Computed values

| formula | symmetry | experiment | method | cell volume per atom [Å³ per atom] |
|---|---|---|---|---|
| Au4Cu2Li3 | C2/m, #12 | - | r²SCAN+SOC | 15 |
| VWSiC3 | Cm, #8 | - | GGA-PBEsol | 11 |
| Cu6AsPS4Se4 | Amm2, #38 | - | MACE-MPA-0 (machine-learned potential) | 20 |
| K2Rb3AuO2Te | Pmm2, #25 | - | PBEsol+D3(BJ) | 30 |
| NaAgTeI6 | R3 | - | rVV10 | 37 |
| Nb3Ru3GeSi2 | P-62m, #189 | - | N12 | 15 |
| RbGaPH | P3m1, #156 | - | PET-MAD-S 1.6 (machine-learned potential) | 21 |
| MgCu2SiS2Se2 | Fmm2, #42 | - | HSE | 20 |
| SrCo2N2 | I4/mcm, #140 | - | PET-OMat-S (machine-learned potential) | 15 |
| Hf2Co4Ga3 | C2/m, #12 | - | r²SCAN | 14 |
| ZnSe | Pmmn | ZnSe (F-43m): volume 22.76 Å³/atom (diffraction) | r²SCAN | 25 |
| Ca12Sn3SiO4 | P4/mmm, #123 | - | MACE-MPA-0 (machine-learned potential) | 23 |
| Au5Ga2SnPb | Cm, #8 | - | r²SCAN | 21 |
| Ni3AlZn2Ga | C2/m | - | r²SCAN | 13 |
| Sn3PtTe8 | P-3m1, #164 | - | SG4 | 28 |
| Ca6Si2NF | Fm-3m, #225 | - | HSE | 22 |
| LiCu3 | R-3m, #166 | - | WC | 11 |
| Cu2ZnAl2 | Pmmn, #59 | - | r²SCAN+rVV10 | 14 |
| MgZnSi2O6 | C2/c, #15 | - | SevenNet-l3i5 (machine-learned potential) | 11 |
| Zn2PbGeAs4 | C2, #5 | - | GGA-PBEsol | 24 |
| GeSbTe3 | Cm, #8 | - | rev-vdW-DF2 | 30 |
| Hf6In2N | P-3m1, #164 | - | PET-OMAD-S (machine-learned potential) | 19 |
| TaW3Mo8 | Immm, #71 | - | PET-MAD-S 1.6 (machine-learned potential) | 16 |
| silver tetrachloroaurate (AgAuCl4) | C2/c, #15 | volume 24.88 Å³/atom (diffraction) | PET-MAD-S 1.6+D3(BJ) (machine-learned potential) | 24 |